DFT results

compound & symmetry & case & observed & theory & mean atomic volume [Å3/atom] \\
\hline
Hf13Ti26C26N & P3 & non-spin-polarized & - & r2SCAN meta-GGA & 13 \\
WO3 & Pbcm & - & WO3 (P21/c): volume = 13.24 Å³/atom (diffraction) & HSE06 hybrid DFT & 14 \\